compound	space group	case	method	result	experimental value
AcN	P63mc	temperature: 300, mass of: N, mass: 227.0	Boltzmann equation in r²SCAN+rVV10, with N's mass set to 227	wave-like tunneling fraction of the lattice thermal conductivity at room temperature from the Boltzmann transport equation in r2SCAN with the mass of one element altered 0.99 %; four-phonon contribution to the total scattering rate of heat-carrying phonons at room temperature with one element's mass modified (BTE, r2SCAN) 6.4 %; Λ_50 at room temperature (phonon BTE, r2SCAN, mass of one element changed) 37.6 nm; lattice thermal conductivity along the a axis at room temperature from the Boltzmann transport equation in r2SCAN with the atomic mass of one element changed 6.31 W/mK; r2SCAN lattice thermal conductivity κ_lat in the b direction at room temperature from the Boltzmann transport equation with one element's mass altered 6.31 W/mK; lattice thermal conductivity along the c axis at room temperature (BTE, r2SCAN, one element's mass modified) 7.98 W/mK	-
Ag2CdSiSe2S2	C2	-	r²SCAN+rVV10	shear modulus 15 GPa; modulus of elasticity 40 GPa	-
GaAl2N3	Cmc21	temperature: 300	Boltzmann equation in r²SCAN	isotropic average of the lattice thermal conductivity at room temperature at the r2SCAN level 111.9 W/mK; lattice thermal conductivity along the least conductive direction at room temperature (BTE, r2SCAN) 108.27 W/mK; κ_L,max/κ_L,min at room temperature (r2SCAN, BTE) 1.08; mean ratio of phonon line width to phonon frequency at room temperature (DFT-BTE, r2SCAN) 0.28 %; r2SCAN BTE coherent share of κ_lat at room temperature 0.18 %	-
Ag2CdZn3Ga2S8	P-4	-	r²SCAN+rVV10	bulk modulus B 75 GPa	-
Ba3TeO6	R-3	-	r²SCANh	optical permittivity ε_opt 3.57; lowest Γ-point optical vibrational wavenumber 66 cm-1; highest optical phonon frequency for q → 0 including the nonanalytic term 717 cm-1	-
Sc2O3	R-3c	-	DFT (r2SCAN)	cell volume per atom 11.7 Å3/atom	Sc2O3 (Ia-3): volume 11.80 Å³/atom (diffraction)
AgZn2GaSe4	I-42m	-	DFT (r2SCAN)	κ_L along the highest-κ direction at room temperature (r2SCAN, BTE) 3.22 W/mK	-
MgPd2In4	P4/mmm	-	DFT (r2SCAN)	bulk modulus B 83 GPa	-
LaRu2P2	I4/mmm	-	DFT (r2SCAN)	magnetic moment per atom 0.00 μ_B/atom	-
Sc2GaGe	Amm2	(110) surface	DFT (r2SCAN)	work function 4.08 eV	-
Pd9Te4	P21/c	(110) surface	DFT (r2SCAN)	work function 4.75 eV	-
MgCdSeS	P3m1	-	strained cells' levels (r²SCAN, without spin-orbit coupling)	deformation potential constant for holes 2.1 eV	-
Ca3Sn5	Cmcm	(110) surface plane	DFT (r2SCAN)	surface energy 0.51 J/m^2	-
SrV4S8	R3m	-	DFT (r2SCAN)	shear modulus 33 GPa; modulus of elasticity 83 GPa	-
Co(VO)2(PO4)2	P21/c	-	r²SCAN+U, with HSE06's ε∞	highest optical phonon frequency for q → 0 including the nonanalytic term 1210 cm-1; birefringence in the static limit 0.708	-
β-CdC2O4	-	-	a fit to the RPA's screening (on r²SCAN's bands)	inverse screening length 1.42 Å⁻¹	-